Calculated properties

With r2SCAN, we obtain for tetragonal RuRh₂PtAl₄ (P4/mmm) a calculated bandgap of 0.00 eV. With HSE06, we obtain for B6As (Cmcm) a calculated bandgap of 3.74 eV. When B6As (R-3m) is measured, the band gap is 3.47 eV (0 K, photoluminescence at 8-294 K). With r2SCAN+rVV10, we obtain for rhombohedral Cu₂HfRuS₅ (R3m) a calculated bandgap of 0.00 eV. With r2SCAN+U, we obtain for orthorhombic CoSc₂ZrO₆ (Ibca) a calculated bandgap of 3.69 eV. Calculations on triclinic BiNbO₅ (P1̄) with r2SCAN+rVV10 yield a calculated bandgap of 2.34 eV. With HSE06, we obtain for zincblende SrO (F4̄3m) a calculated bandgap of 3.88 eV. Experimentally, SrO (Fm-3m) has a band gap of 5.8 eV. With HSE06+D3, we obtain for rhombohedral ordered Mg₀.₂Zn₀.₈Te (R3m) a calculated bandgap of 2.45 eV. With HSE06, we obtain for tetragonal K₂RuO₂ (P4̄2m) a calculated bandgap of 3.14 eV.